First-principles data

## La4Pt2Si5Ge [Fmm2]
PBEsol results
density of states N(E) averaged over approximately EF ± 0.4 eV: 0.500 states/eV per atom
Hill shear modulus: 55.03 GPa
modulus of elasticity (Hill average): 139.5 GPa
maximum phonon frequency at Γ (simulation cell): 403.9 1/cm
formation energy referenced to the Pmm2 phases of La2PtGe3 and La2PtSi3: -4.923 meV per atom
Poisson's ratio (Voigt–Reuss–Hill average): 0.268

## HfCuGe [P63mc], constrained to the HfCuSn lattice
HSE06 results
lowest zone-centre optic mode frequency (negative when imaginary): 80.73 1/cm

## ZrVC2 [P63/mmc]
MACE-MPA-0 (machine-learned potential) results
remark: doubtful: it relaxed to a cell whose proportions differ from the given one's by over 8%
mean atomic volume: 11 Å³/atom

## CdSe [Fm-3m], under 1 GPa
CHGNet 0.3.0 (machine-learned potential) results
mean atomic volume: 24 Å³/atom
measured: CdSe (P63mc) at ambient pressure: volume = 28.05 Å³/atom (diffraction)

## LiAgLuBiTe4 [P2/m]
HSE06 results
remark: doubtful: it includes the strain energy of another functional's geometry
formation energy referenced to the P2/m phases of Li2LuBiTe4 and Ag2LuBiTe4: -5.588 meV per atom

## Cd2SiS4 [I-42m], uniaxially strained by +3% along [100], zero transverse strain
PBEsol results
static k value: 9

## Zr2SSeTe2 [P3m1], -0.8% uniaxial strain along [11-20]
HSE12s+SOC results
density of states N(E) averaged over approximately EF ± 0.2 eV: 0.229 states/eV per atom

## MoIr3 [P63/mmc]
PET-OMAD-S (machine-learned potential) results
mean atomic volume: 14 Å³/atom
measured: volume = 14.29 Å³/atom (diffraction)

## Cs2KTl3I6 [Cm]
r2SCAN results
harmonic mean of the directional hole effective masses: 2.043 m_0
maximum phonon frequency at Γ (simulation cell): 95.28 1/cm
formation energy referenced to the R3m phases of KTlI2 and CsTlI2: 3.744 meV per atom

## MgAuGa [F-43m]
LDA+SOC results
density of states N(E) averaged over approximately EF ± 0.2 eV: 0.390 states/eV per atom
average Fermi velocity: 9.941 10⁵ m/s

## CsTlIn2Cl4 [P2/m]
SevenNet-0 (machine-learned potential) results
remark: without LO-TO splitting
ω_max(Γ): 152 1/cm

## delafossite YCuO2 [R-3m]
PET-OMAD-S (machine-learned potential) results
directionally averaged lattice thermal conductivity κL at 300 K: 17.65 W/m-K
lattice thermal conductivity κ⊥ (normal to c) at 300 K: 15.32 W/m-K
lattice thermal conductivity in the c direction at 300 K: 22.30 W/m-K
mean phonon thermal conductivity κph at 300 K, excluding phonon-isotope scattering: 17.80 W/m-K

## Ti2TaAl5 [Pmmm]
r2SCAN results
room-temperature resistivity: 13 uOhm cm

## W2Si [I4/mcm]
PBEsol results
density of states N(E) averaged over approximately EF ± 0.2 eV: 0.591 states/eV per atom

## RuPtAl2 [P4/mmm]
PBEsol results
S-wave velocity of the polycrystalline material: 3.240 km s⁻¹
elastic Debye temperature θD: 451.0 K

## BiTaO4 [C2/c]
r2SCAN results
maximum phonon frequency at Γ (simulation cell): 764.3 1/cm